[DFT (PBEsol)] beta-Cr2N (P-31m), O substituting for N (site 1 of 2), 1 in 9: lattice constant a = 4.721 Å, lattice constant c = 4.361 Å, mean distance from the doped site to its 6 nearest neighbours = 1.916 Å, change in volume per atom = 0.130 %
[LAK] Ge1 Li4 O4 (Cmcm, #63): energy of formation = -2.2 eV/atom
[LAK] KO3Cl phase II (R3m, #160), (11-20) surface, 11.4 Å film: ionization energy = 6.9 eV
[r2SCAN+rVV10] β-ZrNCl, atomically thin sheet, 2 layers: electron affinity = 4.7 eV
[MACE-MPA-0 (machine-learned potential)] Al2 Co1 Pt1 (P21, #4): shear modulus (Hill average) = 84.27 GPa, Young's modulus (Hill average) = 217.2 GPa, Poisson's ratio (Hill average) = 0.289, longitudinal speed of sound in a polycrystal = 5.471 km/s, transverse speed of sound in a polycrystal = 2.981 km/s, elastic Debye temperature = 415.9 K
[rev-vdW-DF2] P2 Si1 (Pbam, #55), atomically thin sheet, 3 layers: electron affinity = 4.4 eV
[DFT (PBEsol)] ScInGa2O6 (P-3m1), neutral Ga vacancy, 30-atom cell, from the pure elements: defect formation energy = 9.5 eV
[EAM (force field)] Co4 Fe1 (C2/m, #12): volume = 11 Å³/atom
[MS2] Al3 Cu1 Pt1 Ti1 (Amm2, #38), Zn_Cu, 25% Zn: density of states within about 0.4 eV of the Fermi level = 0.462 states/eV per atom
[PBE0] Mg2 O6 Si1 Ti1 (R3, #146): calculated widest gap near the Fermi level = 5.892 eV, calculated gap between filled and empty levels = 5.892 eV
[optB88-vdW] sudburyite (PdSb): density of states within about 0.2 eV of the Fermi level = 0.415 states/eV per atom, mean Fermi velocity = 8.630 10⁵ m/s
[DFT (PBE)] BaPtSb (P-6m2): calculated band gap = 0.0 eV; vs experimental value: band gap 0 eV (a metal, no gap)
[WC] ZrCuSiAs (P4/nmm), (100) surface, 5.5 Å film (remark: doubtful: it includes the strain energy of another functional's geometry): surface energy = 2.0 J/m2
[rVV10] 2H graphite (C): lattice constant a = 2.470 Å, lattice constant c = 6.763 Å; vs experimental value: a = 2.46, c = 6.7 Å (graphite 2H)
[DFT (PBE)] inverse Heusler Fe2NiSi, (110) surface, 5.9 Å film: work function = 4.6 eV
[PBE0@PBE] anatase-type ZrO2 (I41/amd), neutral Zr vacancy, 30-atom cell: calculated widest gap near the Fermi level = 3.564 eV, calculated gap between filled and empty levels = 2.583 eV, net spin moment of the cell = 4 μB, largest spin moment on one atom = 0.379 μB; vs experimental value: ZrO2 (phase not stated): band gap 5.8 eV (gate oxide)
[DFT (PBE)] Fe3 Pd2 Pt1 (P4/mmm, #123), (110) surface, 7.7 Å film: density of states within about 0.2 eV of the Fermi level = 0.989 states/eV per atom, spin polarisation near the Fermi level = -66.67 %, largest spin moment on one atom = 3.139 μB
[PET-MAD-S 1.6 (machine-learned potential)] Ga1 N2 Sc1 (P3m1, #156), (11-20) surface, 5.0 Å film: surface energy = 1.6 J/m2
[PET-OMAD-S+D3(BJ) (machine-learned potential)] O1 S1 Zn2 (P-4m2, #115): bulk modulus = 107 GPa
[DFT (PBE)] Co2 Fe1 Se4 (C2/m, #12), (001) surface, 5.4 Å film: density of states within about 0.2 eV of the Fermi level = 1.113 states/eV per atom, spin polarisation near the Fermi level = -18.08 %, largest spin moment on one atom = 1.998 μB
[PBE+D3(BJ)] Hg1 S1 Se1 Zn1 (P3m1, #156), (11-20) surface, 6.2 Å film: electron affinity = 4.3 eV
[AM05] Ge1 Si9 Sn2 (P31m, #157), Ge_i⁰, 36-atom cell, from the pure elements (remark: doubtful: it includes the strain energy of another functional's geometry): defect formation energy = 2.1 eV
[HSE06 hybrid DFT] Bi5SbSe9, sheet: electron affinity = 4.9 eV
[r2SCAN meta-GGA] As1 In3 N1 P1 (Cm, #8), (010) surface, 6.1 Å film: surface energy = 0.7 J/m2
[DFT (PBE)] Al2 Cu1 Rh1 (P4/mmm, #123), (110) surface, 8.4 Å film: work function = 4.7 eV
[revTPSS] alpha-Ga2O3, (0001) surface, 6.8 Å film: calculated band gap = 3.0 eV; vs experimental value: bulk Ga2O3 (α, corundum, R-3c): band gap 5.1 eV
[PET-OMat-S (machine-learned potential)] galena (PbS), (110) surface, 8.5 Å film: surface energy = 0.2 J/m2
[MACE-MPA-0 (machine-learned potential)] O8 Si1 Sn1 Ti1 Zr1 (P-1, #2): volume = 11 Å³/atom
[r2SCAN meta-GGA] Hf3 O8 Zr1 (P-4m2, #115), V_Hf⁰ (site 2 of 2), 48-atom cell, from the pure elements (remark: doubtful: it includes the strain energy of another functional's geometry): defect formation energy = 17.1 eV
[DFT-LDA] Al1 Cu1 (P-6m2, #187), (11-20) surface, 9.7 Å film: work function = 4.3 eV
[rev-vdW-DF2] S1 Se1 W1 (C2/m, #12), atomically thin sheet, 1 layer: cleavage energy = 0.4 J/m2
[PET-MAD-S 1.6 (machine-learned potential)] As3 Ga2 In1 (I-4m2, #119): volume = 25 Å³/atom